| Compound | Symmetry | System | Method | Remark | Net moment [μB per atom] | expt. |
|---|---|---|---|---|---|---|
| CrCu3 | Pm-3m, #221 | - | BLYP | not the ground state | 1.05 | - |
| MnGe2 | I4/mcm, #140 | - | rVV10 | - | 0.52 | - |
| caesium nickel bromide | P6_3/mmc, #194 | - | mBEEF | - | 0.40 | - |
| Ta5VRhSb | Pmm2, #25 | - | PBEsol+SOC | - | 0.07 | - |
| L10 CoPt | P4/mmm | -2.25% biaxial strain in the (001) plane, other dimensions held | HSE03 | doubtful: the run may have ended in a false, metastable or unconverged electronic or spin state | 1.29 | unstrained CoPt (P4/mmm): net moment = 1.2 μB/atom |
| W3VS8 | P-6m2, #187 | - | HSE | - | 0.08 | - |
| Na2OsCl6 | R-3, #148 | - | PBEsol+SOC | - | 0.16 | - |
| Nb3Mn5Co3Zn | P3m1, #156 | uniaxial strain ε = +1.5% along [0001] | GGA-PBEsol | - | 0.09 | - |
| YMn2SnSi | I4mm | +2% uniaxial strain along [110] | GGA-PBEsol | - | 0.00 | - |
| TiVCr2N4 | Pmm2, #25 | pressurized to 1.5 GPa | mBEEF | doubtful | 0.38 | - |
| Fe4Pt6CoNi | P4/mmm, #123 | pressurized to 8 GPa | r²SCAN | - | 1.47 | - |
| VPt | Pm-3m | on the lattice of TiPt | GAM | - | 1.40 | - |
| Co5Ni2 | C2/m | - | WC | - | 1.34 | - |
| Ag2CoSnS4 | I-4, #82 | under biaxial strain of +1% in the (001) plane, other dimensions fixed | GGA-PBEsol | - | 0.00 | - |
| L12-ordered Fe3Pt | - | (111) in-plane biaxial strain of +1% | HSE | - | 2.43 | unstrained Fe0.75Pt0.25 (Pm-3m): saturation moment per atom = 2.15 μB |
| D03 Mn3Ga | Fm-3m | at 4 GPa | BEEF-vdW | - | 1.50 | Mn3Ga (cubic D0_3, Fm-3m): saturation moment per atom = 0.133 μB (film, 300 K, on V-buffered MgO, possible atomic disorder) |
| MnIrCoSn | F-43m, #216 | - | TPSS | - | 1.25 | - |
| Fe3PtNi2 | Pmma, #51 | - | GGA-PBEsol | - | 1.60 | - |
| KMnCl3 | Pm-3m | -2% biaxial strain in the (111) plane | HSE | - | 0.00 | - |
| V2Mn2FeAl | Cmcm, #63 | with the lattice vectors of Nb2Mn2FeAl | r²SCAN | doubtful | 0.47 | - |
| Cs2LiFeCl6 | Fm-3m, #225 | - | r²SCAN | not the ground state | 0.50 | - |
| MnPt2Cd | P4/mmm | - | GGA-PBEsol | - | 0.00 | - |
| Fe5RhPt2 | I4/mmm, #139 | - | SCAN+rVV10 | - | 2.04 | - |
| thortveitite-type chromium(II) pyrophosphate | - | - | LDA | - | 0.73 | - |
| CoNi | Pm-3m | - | MS1 | - | 1.29 | Co0.5Ni0.5 (alloy, fcc, Fm-3m): saturation moment per atom = 1.173 μB (298 K) |
| Fe3Pt2Ni | C2/m, #12 | pressurized to 9 GPa | r²SCAN | - | 1.69 | - |
| Sc5CoGa4 | P4/mmm, #123 | (001) in-plane biaxial strain of -3% | PBEsol+SOC | - | 0.05 | - |
| TiTaFeCo | F-43m | - | r²SCAN | - | 0.45 | - |
| AgNi2VS4 | P-42m, #111 | (001) in-plane biaxial strain of +1% | GGA-PBEsol | - | 0.20 | - |
| HfFeCd4 | F-43m | - | HSE | not the ground state | 0.25 | - |
| HfMnRhFe | F-43m, #216 | - | r²SCAN | - | 1.31 | - |
| VCo2Pt | P4/mmm | - | AM05 | - | 0.14 | - |